Ge2Ga2O5 in P-3m1 was studied in DFT (LDA), where its volume per atom equals 11.3 Å3/atom.
TiHfCN in P3m1 was studied in DFT-PBE, where its volume per atom equals 11.5 Å3/atom.
Mn2TlS2 in I4/mmm was studied in PET-OMat-S (machine-learned potential) (remark: doubtful: it relaxed to a cell whose proportions differ from the given one's by over 8%), where its volume per atom equals 19.0 Å3/atom.
NaNbS2 in P63/mmc (+3% biaxial strain in the (10-10) plane) was studied in DFT-r2SCAN, where its volume per atom equals 18.7 Å3/atom. Measurements on unstrained NaNbS2 (P63/mmc) find a volume of 17.81 Å³/atom (diffraction).
Within DFT-PBEsol, ordered Hf0.5Ti0.5N in C2/m is found to have a volume per atom of 10.4 Å3/atom.
Within rev-vdW-DF2, LiO8 in C2/m is found to have a volume per atom of 10.4 Å3/atom.
Within DFT-PBEsol, ordered InP0.6As0.4 in Cm is found to have a volume per atom of 26.5 Å3/atom.
ZrSnSr2O6 in P4/mmm (at 6 GPa) was studied in DFT-PBEsol, where its volume per atom equals 13.2 Å3/atom.
Within PET-OMAD-S (machine-learned potential), InPN2 in P3m1 is found to have a volume per atom of 14.0 Å3/atom.
CoRhAs in Pnma (+3.6% uniaxial strain along [010]) was studied in DFT-PBE, where its volume per atom equals 13.3 Å3/atom. In experiments on unstrained CoRhAs (Pnma), the volume is 12.99 Å³/atom (diffraction).
Zn6S2Se3Te in Cm (-1.2% uniaxial strain along [010]) was studied in Stillinger-Weber (force field), where its volume per atom equals 22.7 Å3/atom.
La2Mg17 in P63/mmc (-1% biaxial strain in the (11-20) plane) was studied in PET-MAD-S 1.6 (machine-learned potential), where its volume per atom equals 24.1 Å3/atom. In experiments on unstrained La2Mg17 (P63/mmc), the volume is 25.05 Å³/atom (diffraction).
Within PET-OMat-S (machine-learned potential), W3Mo2N5 in Amm2 (+0.8% biaxial strain in the (100) plane) is found to have a volume per atom of 10.4 Å3/atom.
Within PET-OMat-S (machine-learned potential), TiSi in F-43m is found to have a volume per atom of 24.3 Å3/atom.
Ni3CoHf2Si4 in C222 (+1.5% biaxial strain in the (001) plane) was studied in DFT-PBE, where its volume per atom equals 13.8 Å3/atom.
NiPdGe2 in Pmn21 was studied in PET-MAD-S 1.6 (machine-learned potential), where its volume per atom equals 14.8 Å3/atom.